Co2Si (space group Fm-3m, No. 225) was studied in TPSS, where its computed band gap equals 0.0 eV. When Co2Si (Pnma) is measured, the band gap is 0 eV (metallic, no gap).
Rb2SiH5F (space group I4mm, No. 107) was studied in BEEF-vdW, where its directional harmonic mean hole mass ⟨1/mh*⟩⁻¹ equals 1.915 m₀.
Within DFT (PBEsol), Cs2RbCrF6 (space group Fm-3m, No. 225) is found to have an isotropic shear modulus μ (Hill approximation) of 15.38 GPa, a modulus of elasticity (Hill average) of 40.65 GPa, an elastic modulus C11 of 80.65 GPa, an elastic modulus C12 of 16.60 GPa, an elastic modulus C44 of 8.95 GPa and a maximum spin magnetic moment on a single atom of 2.697 Bohr magnetons.
BaNiSn2 (space group Cmcm, No. 63) was studied in r2SCAN meta-GGA, where its ΔEf equals -0.5 eV atom⁻¹.
NiMo2Si2 (space group C2/m, No. 12) was studied in PET-OMat-S (machine-learned potential) (remark: without LO-TO splitting), where its highest optical phonon frequency at Γ equals 507 1/cm.
Within LAK, SrMnO3 (space group R-3c, No. 167) (remark: not the ground state) is found to have a density of states within about 0.2 eV of the Fermi energy of 0.164 states/eV per atom, a spin polarisation of the electronic states near the Fermi level of -48.20 % and a maximum spin magnetic moment on a single atom of 2.873 Bohr magnetons. In the lab, SrMnO3 (Pm-3m) shows an ordered moment of 2.6 μB (for Mn, 77 K, neutron diffraction).
Ta2Fe3Co (space group P63/mmc, No. 194) was studied in N12, where its density of states within about 0.4 eV of the Fermi energy equals 1.306 states/eV per atom, its spin polarisation of the electronic states near the Fermi level equals 3.45 % and its maximum spin magnetic moment on a single atom equals 0.959 Bohr magnetons.
Sr4HgPb2 (space group R-3m) was studied in DFT-LDA (remark: doubtful: the gap is so narrow that the bands may be inverted), where its directional harmonic mean hole mass ⟨1/mh*⟩⁻¹ equals 0.095 m₀.